Computed values

Ba₂WCuO₆ (space group I4/mmm) by PBEsol → mean atomic volume 13.2 Å3/atom; vs expt.: Ba2WCuO6 (I4/m): volume 13.37 Å³/atom (diffraction)
AgAlSiTe₂Se₂ (space group C2), C2 configuration, 33% heteroatomic pairs by r2SCAN → mean atomic volume 28.6 Å3/atom
plattnerite (PbO₂) by MACE-MPA-0 (machine-learned potential) → mean atomic volume 14.9 Å3/atom; vs expt.: volume 13.88 Å³/atom (diffraction)
Zr₅Ge₃ (space group P6₃/mcm), at a pressure of 12 GPa by PBEsol → mean atomic volume 17.9 Å3/atom
ZnAg (space group Fd3̄m) by PET-MAD-S 1.6 (machine-learned potential) → mean atomic volume 15.8 Å3/atom; vs expt.: ZnAg (Pm-3m): volume 15.72 Å³/atom (diffraction)
SrCaMgPAs (space group Cmc21) by r2SCAN → mean atomic volume 26.0 Å3/atom
ordered Ba₀.₅Sr₀.₂₅Ca₀.₂₅Se₀.₇₅S₀.₂₅ (space group P1) by r2SCAN → mean atomic volume 31.6 Å3/atom
La₂Au₆Al (space group P3̄m1), uniaxially strained by -1.6% along [0001] by r2SCAN → mean atomic volume 21.6 Å3/atom